[MS-PBEl] iron monoaluminide (FeAl) (Imma), +1% equibiaxial strain in (001) (remark: doubtful: it relaxed to a cell whose proportions differ from the given one's by over 8%): calculated energy gap = 0.0 eV; vs experimental value: unstrained FeAl (Pm-3m): band gap = 0 eV (metallic, no gap)
[r²SCAN+D3(BJ)-ATM] B6As3PSb2 (P1) (remark: doubtful: it includes the strain energy of another functional's geometry): mixing energy relative to B3As2Sb and B3P2Sb in the Imm2 structure = 2.697 meV/atom
[PET-OMAD-S (machine-learned potential)] Al1 Au2 Pd2 (I4/mmm): B0 = 166 GPa
[r²SCAN+rVV10] Sc2Mn3Sn (C2/m): magnetic moment = 1.7 μ_B/atom